DFT results

orthorhombic GaHg₂CsSe₄(001) surface (space group I222, No. 23), 4.6 Å thin film by HSE06 → ⟨d_NN⟩ 2.612 Å, film thickness measured between the outermost atomic centers 3.162 Å, min. internuclear distance 2.444 Å
tetragonal Sn₃GaAg₁₂ (space group P4/mmm, No. 123), neutral Ag-site vacancy (V_Ag) (site 5 of 5), periodic cell with 32 atoms by r2SCAN → mean density of states in a window of roughly ±0.4 eV centred on E_F 0.316 states/eV per atom
Tl2HgSe2 (space group Pbam) by PBEsol (remark: doubtful) → static dielectric constant 25.8
monoclinic Hf₅S₆Se₄ (space group C2/m, No. 12), nanosheet, thickness 1 layer by r2SCAN+D3(BJ) → theoretical E_g 1.25 eV; vs experiment: bulk HfS1.2Se0.8 (alloy, CdI2-type layered hexagonal, P-3m1): band gap = 1.66 eV (300 K, optical absorption)